Simulation summary

Pt5RuGe2Si (Pm) (+1% biaxial strain in the (100) plane) was studied in PBE, where its length of lattice vector a equals 6.324 Å, its b-axis length equals 3.793 Å, its cell length c equals 6.532 Å, its crystallographic density Dx equals 14.85 g/cm3, its nearest-neighbor distance averaged over all atoms equals 2.441 Å and its shortest Si nearest-neighbour distance equals 2.351 Å.
In experiments on Sn (I41/amd), the volume is 27.06 Å³/atom (298 K, diffraction). beta-tin (I4_1/amd) was studied in MS2, where its cell volume per atom equals 26.5 Å³ per atom.